DFT results

formula  symmetry  case  lab value  functional  result
TiRh2  Cmmm  +1% biaxial strain in the (001) plane  -  BEEF-vdW  density of electronic states g(E) within roughly 0.2 eV on either side of the Fermi level 0.739 states/eV per atom; elastic strain energy 2.345 meV/atom; average in-plane stress (σxx + σyy)/2 (tensile > 0) 2.709 GPa
CeCoGe3  I4mm  +1% uniaxial strain along [100], other dimensions held  unstrained CeCoGe3 (I4mm): band gap = 0 eV (a metal, no gap)  HSE  calculated Eg 0.00 eV